1. FePtPdNi [Pmm2], -2.4% biaxial strain in the (100) plane: DFT-PBEsol atomic volume 13 Å^3/atom
2. Al₂GeSe [I4̄2d, tetragonal]: MS1 atomic volume 24 Å^3/atom
3. BaAlCuS₃ [Cmcm, orthorhombic]: DFT (r2SCAN) atomic volume 20 Å^3/atom
4. C₈H₁₀N₂ [P2₁/c, monoclinic]: HSE06+D3(BJ) atomic volume 9 Å^3/atom; vs measured: volume = 9.35 Å³/atom (295 K, diffraction)